First-principles data

Formula; Space group; System; Theory; Remark; Result; expt.
SrW4O12; Im-3m; neutral hydrogen interstitial defect, 34 atoms per supercell, pure elements as reference; optB88-vdW; doubtful: it includes the strain energy of another functional's geometry; defect formation energy 3.08 eV; -
BaSF; C2/m; barium-site lanthanum, substitution level 1/8; DD-RSH-CAM; -; "calculated width of the largest electronic gap close to EF 3.228 eV; calculated energy of the lowest unoccupied state relative to the highest occupied state 3.228 eV; net magnetic moment of the simulation cell (spin only) 1 Bohr magnetons; maximum local spin moment 0.333 Bohr magnetons"; undoped BaSF (C2/m): band gap = 2.7 eV (optical reflectance)
ordered Sn0.0625Ge0.0625Si0.875; F-43m; -; MVS; -; "calculated width of the largest electronic gap close to EF 0.600 eV; calculated energy of the lowest unoccupied state relative to the highest occupied state 0.600 eV"; -
Ta4Ga2N; Pbam; neutral gallium vacancy, 28 atoms per supercell, pure elements as reference; HSE06; doubtful: it includes the strain energy of another functional's geometry; defect formation energy 3.38 eV; -
Y2Ag2Sn; P4/mbm; -; PET-OMat-S (machine-learned potential); -; average volume per atom 24.1 Å^3/atom; -
Mg3La3PdIn2(10-10) slab; P-62m; film thickness 19.8 Å; BEEF-vdW; -; density of electronic states g(E) within roughly 0.2 eV on either side of the Fermi level 1.120 states/eV per atom; -
PtAuAgZn; P4mm; -; OFR2; doubtful: it includes the strain energy of another functional's geometry; E_form -0.25 eV atom⁻¹; -
PtAu2; I4/mmm; neutral platinum antisite on the gold site, 27-atom cell, Pt-rich growth conditions; r2SCAN-L; doubtful: it includes the strain energy of another functional's geometry; defect formation energy 0.02 eV; -
Co3Cu(11-20) slab; R-3m; film thickness 6.1 Å; AM05; doubtful: it includes the strain energy of another functional's geometry; surface formation energy 2.91 J m⁻²; -
TiMoSi4(001) slab; C2/m; film thickness 14.1 Å; HSE03; -; work function φ 4.32 eV; -
VFe4Au; F-43m; neutral iron vacancy, 24 atoms per supercell, pure elements as reference; MACE-MPA-0 (machine-learned potential); -; defect formation energy 1.31 eV; -
ordered CsCl0.75Br0.25(100) slab; I4/mmm; film thickness 10.5 Å; PBEsol; -; E_vac − E_VBM 5.61 eV; -
Pt2ZnGe2(10-10) slab; P-3m1; film thickness 11.2 Å; r2SCAN+SOC; doubtful; density of electronic states g(E) within roughly 0.2 eV on either side of the Fermi level 0.349 states/eV per atom; -
Ag2Cu4AsPS8; Pm; -; LDA; -; calculated band gap 0.52 eV; -
InS (indium monosulfide); R-3m; two-dimensional structure, layer count 4; HSE06+D3; -; E_vac − E_VBM 6.41 eV; -
NbRuNiAl; I-4m2; -; PBEsol; without LO-TO splitting; ω_max(Γ) 340 cm^-1; -
La5RuSn2; Pbam; -; HSE12s; -; calculated band gap 0.00 eV; -
Ca2TiPt3Si4; C222; Pd substituting for Pt (4-fold site), 1 in 9; PBEsol; -; density of electronic states g(E) within roughly 0.4 eV on either side of the Fermi level 0.489 states/eV per atom; -
UCoGa5; P4/mmm; cobalt-site nickel, substitution level 1/4; LDA; -; energy of substitution 0.05 eV; -
TiMnPtAl; F-43m; titanium-site vanadium, substitution level 1/8; SevenNet-0 (machine-learned potential); -; energy of substitution 0.89 eV; -
MnGe2; Fmmm; -; LDA; -; "density of electronic states g(E) within roughly 0.4 eV on either side of the Fermi level 0.526 states/eV per atom; electron spin polarization in an energy window around EF 50.05 %; maximum local spin moment 1.073 Bohr magnetons; magnetocrystalline anisotropy energy (MAE, easy axis positive) 0.008 meV/atom; MCA energy density (+ easy axis, − easy plane) 0.100 MJ/m³; M_orb for the most magnetic atomic species 0.008 Bohr magnetons"; -
Pt5B2; C2/c; -; PBEsol; -; Debye characteristic temperature from elastic data 206.3 K; -
MoPt9Cu2; P4/mmm; neutral molybdenum vacancy, 48 atoms per supercell, pure elements as reference; PBEsol; -; defect formation energy 1.59 eV; -
Hf4Zr2C3O2; C2; -; SCAN+rVV10; doubtful: it includes the strain energy of another functional's geometry; E_form -1.73 eV atom⁻¹; -